Calculated properties

DFT-PBEsol gives Hf2Zr3N5 [I4/mmm] an enthalpy of formation of -1.91 eV atom⁻¹.
PBE+U predicts that rhombohedral Cu$_4$CrMn$_3$O$_8$ [R$\bar{3}$m] has an enthalpy of formation of -1.58 eV atom⁻¹.
MACE-MPA-0 (machine-learned potential) gives trigonal GeV$_4$C$_4$Sn [P3m1] an enthalpy of formation of 0.14 eV atom⁻¹.
DFT-PBEsol predicts that Sr2HfRuO6 [P4/mmm] (remark: doubtful: it includes the strain energy of another functional's geometry) has an enthalpy of formation of -2.67 eV atom⁻¹.
DFT-PBE gives monoclinic In$_8$P$_5$As$_3$ [Pm] an enthalpy of formation of -0.22 eV atom⁻¹.
PBE+D3(BJ) gives trigonal Sn$_4$S$_6$SeTe [P3m1] an enthalpy of formation of -0.20 eV atom⁻¹.
DFT (LDA) predicts that trigonal TaNb$_3$Si$_2$C$_6$ [P3m1] (remark: doubtful: it includes the strain energy of another functional's geometry) has an enthalpy of formation of 0.05 eV atom⁻¹.
DFT-PBEsol gives rhombohedral Cu$_2$Cl$_3$ [R$\bar{3}$c] an enthalpy of formation of -0.55 eV atom⁻¹.
revPBE predicts that PtNiGeSi [Pmn21] (remark: doubtful: it includes the strain energy of another functional's geometry) has an enthalpy of formation of -0.36 eV atom⁻¹.
DFT (LDA) predicts that B19 TiPt [Pmma] (remark: doubtful: it includes the strain energy of another functional's geometry) has an enthalpy of formation of -0.97 eV atom⁻¹.
DFT-PBE predicts that orthorhombic Pd$_{12}$Sn$_3$Sb [Pmm2] has an enthalpy of formation of -0.45 eV atom⁻¹.
PBE+D3(BJ) predicts that monoclinic In$_2$Sb$_2$SeTe$_5$ [Cm] has an enthalpy of formation of -0.21 eV atom⁻¹.
LAK gives tetragonal Pb$_2$TiSnO$_6$ [P4/mmm] (remark: doubtful: it includes the strain energy of another functional's geometry) an enthalpy of formation of -2.19 eV atom⁻¹.
DFT-PBEsol gives trigonal Pb$_3$Zn$_3$SSe$_5$ [P3m1] an enthalpy of formation of -0.46 eV atom⁻¹.
DFT (LDA) gives monoclinic ScInN$_2$ [C2/m] (remark: doubtful: it includes the strain energy of another functional's geometry) an enthalpy of formation of -1.16 eV atom⁻¹.
PBE+U predicts that triclinic Cs$_4$FeO$_3$ [P$\bar{1}$] has an enthalpy of formation of -1.40 eV atom⁻¹.
DFT-r2SCAN predicts that tetragonal SiWO$_5$ [I4mm] has an enthalpy of formation of -2.35 eV atom⁻¹.
MACE-MPA-0 (machine-learned potential) gives GaAl2B3N6 [P3m1] an enthalpy of formation of -0.80 eV atom⁻¹.
DFT-PBE gives orthorhombic W$_3$GeV$_5$ [Fmm2] an enthalpy of formation of -0.04 eV atom⁻¹.
DFT-PBEsol predicts that Zn3InScO6 [R3m] has an enthalpy of formation of -1.96 eV atom⁻¹.
LAK gives hexagonal TaMn$_2$ [P6$_3$/mmc] (remark: doubtful: it includes the strain energy of another functional's geometry) an enthalpy of formation of 0.32 eV atom⁻¹. Experimentally, it has a formation enthalpy of -43.51 kJ/mol, or -0.1503 eV/atom (C14 Laves, MgZn2-type, high-temperature direct synthesis calorimetry).
PBEsol+D3(BJ) predicts that Li4Au2GaPb [R3m] (remark: doubtful: it includes the strain energy of another functional's geometry) has an enthalpy of formation of -0.48 eV atom⁻¹.
DFT (LDA) gives cubic Li$_2$AgSb [Fm$\bar{3}$m] an enthalpy of formation of -0.44 eV atom⁻¹.
optB88-vdW gives orthorhombic LaY$_2$NbO$_7$ [Cmcm] (remark: doubtful: it includes the strain energy of another functional's geometry) an enthalpy of formation of -3.71 eV atom⁻¹.
DFT-PBE gives orthorhombic Cr$_2$Nb$_4$Si$_5$ [Ibam] an enthalpy of formation of -0.52 eV atom⁻¹.
rSCAN gives monoclinic La$_4$YLuO$_9$ [Cm] (remark: doubtful: it includes the strain energy of another functional's geometry) an enthalpy of formation of -3.69 eV atom⁻¹.
LAK gives trigonal NiCoS$_2$ [P$\bar{3}$m1] (remark: doubtful: it includes the strain energy of another functional's geometry) an enthalpy of formation of -0.24 eV atom⁻¹.
RPBE gives RuCu3 [R-3m] (remark: doubtful: it includes the strain energy of another functional's geometry) an enthalpy of formation of 0.16 eV atom⁻¹.
DFT-r2SCAN predicts that Ca₂MoO₆Ti [Fm3̄m] (remark: doubtful: it includes the strain energy of another functional's geometry) has an enthalpy of formation of -2.98 eV atom⁻¹.
DFT-r2SCAN predicts that orthorhombic CuCo$_2$Ni [Pmm2] (remark: doubtful: it includes the strain energy of another functional's geometry) has an enthalpy of formation of 0.08 eV atom⁻¹.
optB86b-vdW gives In5AsSb4 [P4/mmm] (remark: doubtful: it includes the strain energy of another functional's geometry) an enthalpy of formation of 0.11 eV atom⁻¹.
LAK predicts that zeta-Fe2N-type W$_2$C (remark: doubtful: it includes the strain energy of another functional's geometry) has an enthalpy of formation of 0.07 eV atom⁻¹. Experimentally, W2C (P-3m1) has a formation enthalpy of -26.4 kJ/mol (298 K).